When 3C-SiC (space group F-43m, #216) (biaxial ε_∥ = -1.2%, (001) plane) is calculated with DFT (PBEsol), the mean atomic volume is 10.2 Å3/atom. When unstrained SiC (F-43m) is measured, the volume is 10.35 Å³/atom (diffraction).

We ran DFT (PBE) on ordered RbBr0.5Cl0.5 (space group P4/mmm, #123) and found that its mean atomic volume is 40.5 Å3/atom.

When WC-type MoP (biaxial ε_∥ = +4.5%, (10-10) plane) is calculated with DFT (PBEsol), the mean atomic volume is 14.9 Å3/atom. As measured, unstrained MoP (P-6m2) has a volume of 14.35 Å³/atom (diffraction).

When antiperovskite Ca3NBi (space group Pm-3m, #221) is calculated with DFT (PBEsol), the mean atomic volume is 22.8 Å3/atom. As measured, Ca3NBi (Pm-3m) has a volume of 23.36 Å³/atom (diffraction).

When NaLi2Sb (space group Fm-3m, #225) (under an applied pressure of 7.5 GPa) is calculated with DFT (PBEsol), the mean atomic volume is 16.4 Å3/atom.

We ran DFT (PBE) on CdMgTe2 (space group R3m) and found that its mean atomic volume is 35.3 Å3/atom.

We ran DFT (PBEsol) on hcp Cd (space group P6_3/mmc, #194) and found that its mean atomic volume is 20.8 Å3/atom. In experiments on it, the volume is 21.59 Å³/atom (diffraction).

When MgC2 (space group I4/mmm) is calculated with PET-MAD-S 1.6 (machine-learned potential), the mean atomic volume is 12.4 Å3/atom.

When bcc Li is calculated with DFT (PBEsol), the mean atomic volume is 20.1 Å3/atom. Experimentally, Li (Im-3m) has a volume of 21.61 Å³/atom (293 K, diffraction).

We ran rev-vdW-DF2 on BInN2 (space group I-42d, #122) and found that its mean atomic volume is 9.8 Å3/atom.

When ordered MoAs0.5P0.5 (space group P-6m2, #187) is calculated with DFT (r2SCAN), the mean atomic volume is 15.2 Å3/atom.

When Ta (space group Im-3m) (-0.75% biaxial strain in the (001) plane) is calculated with DFT (PBE), the mean atomic volume is 18.2 Å3/atom. Measurements on unstrained Ta (Im-3m) find a volume of 18.06 Å³/atom (diffraction).

When D022 VAl3 is calculated with r2SCAN+D3(BJ)-ATM, the mean atomic volume is 14.3 Å3/atom.

When MgO (space group Fm-3m, #225) (under an applied pressure of 9 GPa) is calculated with rigid-ion Morse (force field), the mean atomic volume is 9.1 Å3/atom. Measurements on MgO (Fm-3m) at ambient pressure find a volume of 9.34 Å³/atom (diffraction).

When α-Ti (under an applied pressure of 15 GPa) is calculated with SCAN, the mean atomic volume is 15.4 Å3/atom. Experimentally, Ti (P63/mmc) at ambient pressure has a volume of 17.66 Å³/atom (diffraction).

We ran PET-OMat-S (machine-learned potential) on TiVCN (space group P3m1, #156) and found that its mean atomic volume is 9.5 Å3/atom.

We ran MEAM (force field) on wurtzite AlN (biaxial ε_∥ = -1%, (0001) plane) and found that its mean atomic volume is 10.3 Å3/atom. In experiments on unstrained AlN (P63mc), the volume is 10.43 Å³/atom (diffraction).

We ran DFT (PBEsol) on ordered Hf0.5Ti0.5 (space group P4/mmm, #123) and found that its mean atomic volume is 19.0 Å3/atom.

When rock-salt CaS (space group Fm-3m, #225) (biaxial ε_∥ = -1.5%, (001) plane) is calculated with DFT (PBE), the mean atomic volume is 22.9 Å3/atom. In experiments on unstrained CaS (Fm-3m), the volume is 23.03 Å³/atom (diffraction).

When IrPd (space group P4/mmm, #123) is calculated with revPBE, the mean atomic volume is 14.9 Å3/atom.

When InI (space group Cmcm, #63) (under an applied pressure of 4 GPa) is calculated with DFT (PBEsol), the mean atomic volume is 30.4 Å3/atom. In the lab, InI (Cmcm) at ambient pressure shows a volume of 37.35 Å³/atom (diffraction).

When L12 ScIn3 is calculated with PET-MAD-S 1.6 (machine-learned potential), the mean atomic volume is 22.6 Å3/atom. As measured, ScIn3 (Pm-3m) has a volume of 22.18 Å³/atom (diffraction).

We ran DFT (r2SCAN) on LaB6 (space group Pm-3m, #221) (under an applied pressure of 5 GPa) and found that its mean atomic volume is 10.0 Å3/atom. In the lab, LaB6 (Pm-3m) at ambient pressure shows a volume of 10.26 Å³/atom (diffraction).

When 2H-SnS2 (under an applied pressure of 1.5 GPa) is calculated with PBE+D3(BJ), the mean atomic volume is 21.5 Å3/atom.